Simulation summary

SnHf3O8 in Cmmm by r2SCAN -> cell volume per atom 11 Å^3/atom
MoWSe2Te2 in P-6m2, biaxially strained by +0.5% in the (0001) plane by r²SCAN+D3(BJ) -> lattice strain perpendicular to the (0001) planes -0.226 %
HZO in Pmmn by AM05 (remark: doubtful) -> directionally averaged hole effective mass (harmonic mean) 1.129 m_0
inverse perovskite PbBa3O in Pm-3m by PBEsol -> cell volume per atom 32 Å^3/atom; vs experiment: volume 32.54 Å³/atom (diffraction)